DFT results

Formula  Space group  lab value  Functional  Remark  Result
B20 MnSi  P213  ordered moment 0.4 μB (B20, for Mn, approximate, helical ordered state)  optB88-vdW  -  spin magnetic moment μ_S on the manganese atom 0.98 Bohr magnetons
alpha-SnO  -  smallest direct gap 2.27 eV  HSE06  -  theoretical lowest direct bandgap 2.68 eV
Pb3Bi(PO4)3  Cc  -  PBE  -  a-axis lattice constant 10.594 Å; unit cell dimension b 14.957 Å; unit cell dimension c 9.159 Å; ∠(a, c) 125.27 °
xenotime YbPO4  -  a = 6.824, c = 5.98 Å (zircon)  PBEsol  -  a-axis lattice constant 6.834 Å; unit cell dimension c 5.984 Å
Ni2SiO4 spinel  -  bulk modulus 213.6 GPa (spinel, 296 K, isothermal, Birch-Murnaghan fit with K' assumed 4, high-pressure X-ray diffraction)  HSE06+D3  D3 may have made this false  bulk modulus B 244 GPa
gamma′-Ni3Al  -  bulk modulus 165 GPa (powder, energy-dispersive XRD in diamond anvil cell)  r2SCAN+D3  -  bulk modulus B 211 GPa
calcite-type VBO3  R-3c  -  B3LYP  -  spin magnetic moment μ_S on the vanadium atom 1.61 Bohr magnetons
type-I clathrate Ba4Cu3Ge20  -  Debye temperature 306 K (clathrate, calorimetric, heat capacity)  HSEsol  perhaps far from converged in the k-mesh  Debye characteristic temperature 267 K